{"compound": "ordered Cd₀.₅Hg₀.₅Se", "space_group": "P-4m2", "method": "PBEsol", "lattice constant a [Å]": 4.331, "lattice constant c [Å]": 6.105, "density [g/cm³]": 6.829, "mean distance to the nearest neighbour [Å]": 2.644}
{"compound": "WO3", "space_group": "Pm-3m", "system": "+1.6% biaxial strain in the (110) plane", "method": "LDA", "energy relative to the unstrained cell [meV/atom]": 9.401, "mean in-plane stress, positive in tension [GPa]": 7.098}
{"compound": "Ga₅InN₆", "space_group": "Cm", "method": "PBEsol", "density [g/cm³]": 6.315, "mean distance to the nearest neighbour [Å]": 1.957, "lattice constant a [Å]": 11.96, "lattice constant b [Å]": 3.233, "lattice constant c [Å]": 7.720, "β of the conventional cell [°]": 105.3}
{"compound": "Ti2S3Se", "space_group": "P3m1", "method": "rev-vdW-DF2", "remark": "doubtful", "density of states within about 0.2 eV of the Fermi level [states/eV per atom]": 0.211}
{"compound": "TiTaNi2Si4", "space_group": "P2/m", "method": "PBE", "density [g/cm³]": 6.923, "mean distance to the nearest neighbour [Å]": 2.440, "lattice constant a [Å]": 4.504, "lattice constant b [Å]": 3.458, "lattice constant c [Å]": 7.062, "β of the conventional cell [°]": 90.24}
{"compound": "CsK2Gd3F12", "space_group": "Cm", "method": "PBE+U", "net moment [μB/atom]": 1.17}
{"compound": "In₄PAs₂Sb", "space_group": "I-42m", "method": "PBEsol", "volume [Å³/atom]": 29.0}
{"compound": "WS₂", "space_group": "Pnma", "method": "PBEsol", "density [g/cm³]": 7.791, "mean distance to the nearest neighbour [Å]": 2.345, "lattice constant a [Å]": 5.838, "lattice constant b [Å]": 3.218, "lattice constant c [Å]": 11.25, "shortest distance from W to another atom [Å]": 2.341, "experimental value": "WS2 (hexagonal, P63/mmc): density = 7.5 g/cm³ (298 K)"}
{"compound": "ZnGeO₂", "space_group": "Cmc2₁", "method": "HSE06@PBE", "calculated band gap [eV]": 2.38}
{"compound": "ordered Ga₀.₇₅Al₀.₂₅N", "space_group": "P-43m", "system": "+1% [111] uniaxial strain, lateral dimensions fixed", "method": "WC", "calculated smallest direct gap [eV]": 1.964, "experimental value": "Ga0.75Al0.25N (alloy, P63mc): band gap = 3.95 eV (film, 106 nm, 300 K, spectroscopic ellipsometry)"}
{"compound": "MnFePtNi9", "space_group": "P4mm", "method": "SevenNet-0 (machine-learned potential)", "shear modulus (Hill average) [GPa]": 59.65, "Young's modulus (Hill average) [GPa]": 162.7, "elastic constant C11 [GPa]": 246.0, "elastic constant C12 [GPa]": 174.0, "elastic constant C13 [GPa]": 178.1, "elastic constant C33 [GPa]": 241.5}
{"compound": "rutile HfO₂", "method": "PBEsol", "density [g/cm³]": 9.455, "mean distance to the nearest neighbour [Å]": 2.075, "lattice constant a [Å]": 4.807, "lattice constant c [Å]": 3.200, "shortest distance from Hf to another atom [Å]": 2.075, "experimental value": "HfO2 (phase not stated): density = 10.108 g/cm³ (X-ray diffraction)"}
{"compound": "TiSiC2", "space_group": "P63mc", "system": "+3% uniaxial strain along [0001], other dimensions held", "method": "PBE0", "calculated band gap [eV]": 2.63}
{"compound": "TiSn₃O₈", "space_group": "Pmmm", "method": "r²SCAN", "remark": "doubtful: it includes the strain energy of another functional's geometry", "energy of formation [eV/atom]": -2.01}
{"compound": "Mn₂Fe₂PbO₈", "space_group": "P2₁/c", "method": "PBE+U", "lattice constant a [Å]": 5.716, "lattice constant b [Å]": 6.759, "lattice constant c [Å]": 8.946, "β of the conventional cell [°]": 110.9}
{"compound": "willemite-II Si₃N₄", "system": "-0.5% biaxial strain parallel to (111)", "method": "SevenNet-l3i5+D3(BJ) (machine-learned potential)", "energy relative to the unstrained cell [meV/atom]": 0.933, "mean in-plane stress, positive in tension [GPa]": -3.141}
{"compound": "LiIr", "space_group": "P-6m2", "system": "strained +4.5% in shear between [0001] and [11-20]", "method": "PBEsol", "mean distance to the nearest neighbour [Å]": 2.616, "shortest distance from Ir to its first shell of neighbours [Å]": 2.616, "longest distance from Ir to its first shell of neighbours [Å]": 2.713}
{"compound": "VCoSi", "space_group": "F-43m", "method": "LDA", "elastic constant C44 [GPa]": 113.3}
{"compound": "Cs₂AgFeCl₆", "space_group": "P4/mmm", "method": "SevenNet-0 (machine-learned potential)", "elastic constant C44 [GPa]": 8.95}
{"compound": "FeCoSn₂", "space_group": "P2/m", "method": "MACE-MPA-0 (machine-learned potential)", "energy of formation [eV/atom]": -0.05}
{"compound": "TlPbI₂Br", "space_group": "P2₁/m", "method": "PBEsol", "energy of formation [eV/atom]": -0.77}
{"compound": "In₆P₃As₂Sb", "space_group": "P-4m2", "system": "at a pressure of 2 GPa", "method": "PBEsol", "lattice constant a [Å]": 4.231, "lattice constant c [Å]": 17.91, "density [g/cm³]": 5.456, "mean distance to the nearest neighbour [Å]": 2.566, "shortest distance from P to its first shell of neighbours [Å]": 2.540, "longest distance from P to its first shell of neighbours [Å]": 2.542}
{"compound": "Re2S3Se", "space_group": "P3m1", "method": "PBE+D3(BJ)", "volume [Å³/atom]": 17.3}
{"compound": "PdCuTi4", "space_group": "P4/mmm", "method": "MACE-MPA-0 (machine-learned potential)", "energy of formation [eV/atom]": 0.23}
{"compound": "MnFe3B4", "space_group": "Pm", "method": "PET-OMat-S (machine-learned potential)", "bulk modulus [GPa]": 238}
{"compound": "CoCu₇In₄", "space_group": "P-3m1", "method": "AM05", "density of states within about 0.4 eV of the Fermi level [states/eV per atom]": 0.389}
{"compound": "TiMoCN", "space_group": "P3m1", "method": "PBEsol", "lattice constant a [Å]": 2.905, "lattice constant c [Å]": 10.97, "density [g/cm³]": 7.035, "mean distance to the nearest neighbour [Å]": 2.142, "shortest distance from N to its first shell of neighbours [Å]": 2.156, "longest distance from N to its first shell of neighbours [Å]": 2.217}
{"compound": "CdSb", "space_group": "P6₃/mmc", "method": "PBE", "density [g/cm³]": 6.957, "mean distance to the nearest neighbour [Å]": 3.058, "lattice constant a [Å]": 4.598, "lattice constant c [Å]": 6.106, "shortest distance from Cd to another atom [Å]": 3.053, "experimental value": "CdSb (Pbca): density = 6.92 g/cm³ (300 K)"}
{"compound": "Ru4Co", "space_group": "R-3m", "method": "PET-OMat-S (machine-learned potential)", "bulk modulus [GPa]": 255}
{"compound": "ordered Ga₁.₅Al₀.₅O₃", "space_group": "Cm", "system": "uniaxially strained by +1.6% along [010]", "method": "WC", "remark": "doubtful", "hole mass (harmonic mean over directions) [m_e]": 3.669}
{"compound": "body-centered cubic Li", "method": "PBEsol", "elastic constant C44 [GPa]": 11.07, "Poisson's ratio (Hill average)": 0.356, "experimental value": "C44 = 9.6 GPa (single crystal), Poisson's ratio = 0.3734 (cubic, 298 K)"}
{"compound": "GeBiSbTe₄", "system": "two-dimensional structure, uniaxial strain ε_xx = -1.5%, x ∥ shortest lattice vector", "method": "PBEsol", "energy relative to the unstrained cell [meV/atom]": 1.374, "uniaxial stress, positive in tension [N/m]": -1.278}